Sr4As2ClBr in P-1, P-1 order / r2SCAN meta-GGA / volume: 32.3 Å^3/atom
alpha-nitrogen (N) / PET-MAD-S 1.6+D3(BJ) (machine-learned potential) / volume: 21.6 Å^3/atom
triclinic C4H6O2S2 in P-1, no. 2, at a pressure of 3 GPa / rVV10 / volume: 9.2 Å^3/atom [observed: C4H6O2S2 (P-1) at ambient pressure: volume 10.92 Å³/atom (153 K, diffraction)]
tetragonal Ir4Rh4Zn4MgAl3 in P-42m, no. 111 / r2SCAN meta-GGA / volume: 13.5 Å^3/atom
tetragonal MgPt4PdSb in P4/mmm, no. 123, biaxially strained by +0.75% in the (001) plane / r2SCAN meta-GGA / volume: 17.0 Å^3/atom
WOI3 in C2/m / r2SCAN+rVV10 / volume: 29.8 Å^3/atom
ferrocene (C10H10Fe) in P21/c, no. 14, at a pressure of 2 GPa / HSE06+D3(BJ) / volume: 7.9 Å^3/atom
hexagonal VSe in P63/mmc, no. 194, biaxially strained by +2% in the (0001) plane / HSE06 hybrid DFT (remark: not the ground state) / volume: 19.9 Å^3/atom [observed: unstrained VSe (P63/mmc): volume 16.59 Å³/atom (diffraction)]
CaMg2S3 in C2/c / PET-OMAD-S (machine-learned potential) / volume: 19.1 Å^3/atom
monoclinic Cu2TlAlSe4 in C2, no. 5 / GGA-PBEsol / volume: 23.2 Å^3/atom
monoclinic Pb4CdTe5 in C2/m, no. 12 / GGA-PBEsol / volume: 32.1 Å^3/atom
Sc2S3 in Fddd / r2SCAN meta-GGA / volume: 21.4 Å^3/atom
orthorhombic Ge2Si11C in Imm2, no. 44, at a pressure of 3 GPa / r2SCAN meta-GGA / volume: 18.3 Å^3/atom
rhombohedral ordered CoGa0.75Al0.25 in R-3m, no. 166 / MACE-MPA-0 (machine-learned potential) / volume: 11.9 Å^3/atom
D019 WCo3, biaxially strained by -0.8% in the (10-10) plane / GGA-PBEsol / volume: 11.0 Å^3/atom [observed: unstrained WCo3 (P63/mmc): volume 11.69 Å³/atom (diffraction)]
CsCl-type CoGa, at a pressure of 5 GPa / GGA-PBEsol / volume: 11.2 Å^3/atom [observed: CoGa (Pm-3m) at ambient pressure: volume 11.92 Å³/atom (diffraction)]
Ca6Fe2O in Fm-3m / GGA-PBEsol / volume: 25.0 Å^3/atom
wurtzite-kesterite Ag2ZnSiS4, -1.5% strain applied along the [010] axis / r2SCAN meta-GGA / volume: 20.7 Å^3/atom
monoclinic Mo2WCo3AlGe2 in Pm, no. 6 / SevenNet-0 (machine-learned potential) (remark: doubtful: it relaxed to a cell whose proportions differ from the given one's by over 8%) / volume: 13.5 Å^3/atom
orthorhombic Mn2FeCo4Ni5 in Pmm2, no. 25, biaxially strained by -1.5% in the (001) plane / MEAM (force field) / volume: 11.1 Å^3/atom
trigonal Ge6SSe3Te2 in P3m1, no. 156, biaxially strained by +1% in the (0001) plane / HSE06 hybrid DFT / volume: 24.3 Å^3/atom
orthorhombic PtCu6 in Fmmm, no. 69 / MACE-MPA-0 (machine-learned potential) / volume: 12.9 Å^3/atom
NaCuSe in Cmme, +1% biaxial strain in the (001) plane / MACE-MPA-0 (machine-learned potential) (remark: doubtful: it relaxed to a cell whose proportions differ from the given one's by over 8%) / volume: 25.4 Å^3/atom [observed: unstrained NaCuSe (P4/nmm): volume 19.11 Å³/atom (diffraction)]
monoclinic In2GaAs3 in C2/m, no. 12 / PET-MAD-S 1.6 (machine-learned potential) / volume: 22.6 Å^3/atom
rhombohedral Sn5S2SeTe2 in R-3m, no. 166 / PET-MAD-S 1.6 (machine-learned potential) / volume: 28.2 Å^3/atom
tetragonal Sc5Co4Ga in P4/mmm, no. 123, +0.8% strain applied along the [100] axis / GGA-PBEsol / volume: 15.3 Å^3/atom
rhombohedral Al3B2P3As2 in R3m, no. 160 / PET-MAD-S 1.6 (machine-learned potential) / volume: 17.8 Å^3/atom
Zr4TiMg5 in P4/mmm / r2SCAN meta-GGA / volume: 21.2 Å^3/atom
trigonal Hf2WS2Se4 in P3m1, no. 156 / r2SCAN+rVV10 / volume: 23.2 Å^3/atom
Ba3Mg3In2Ga in P-62m / PET-OMAD-S (machine-learned potential) / volume: 31.5 Å^3/atom
trigonal Ga2AlN3 in P3m1, no. 156, biaxially strained by -1% in the (0001) plane / HSE06 hybrid DFT / volume: 10.9 Å^3/atom
C6N12O16 in P21/c / r2SCAN+D3(BJ) / volume: 11.7 Å^3/atom [observed: volume 12.14 Å³/atom (298 K, diffraction)]